tetragonal PbTiO3 in P4mm, -1.6% biaxial strain in the (001) plane | PBE+U | energy relative to the unstrained structure: 3.648 meV/atom | avg. in-plane stress (+ = tension): -1.671 GPa
HgTe in F-43m | r2SCAN | average volume per atom: 35.6 Å^3/atom; vs expt.: volume 33.50 Å³/atom (diffraction)